formula, symmetry, system, functional, remark, highest spin magnetic moment among all atomic sites [μ_B], lab value
tetragonal BiMnO4, "I4_1/amd, tetragonal", -, HISS, -, 1.782, -
γ-MnO2, "C2/m, monoclinic", -, DFT (r2SCAN), not the ground state, 2.651, "MnO2 (rutile, P42/mnm): ordered moment = 2.34 μB (for Mn, neutron scattering)"
Sr2RuCuO6, R3, -, hybrid DFT (HSE06), doubtful, 1.895, -
orthorhombic Al4Bi2O9, "Pbam, orthorhombic", "Cr substitutional on Bi, 1 out of 4", DFT-PBEsol, doubtful: two programs disagree under PBEsol, 2.363, -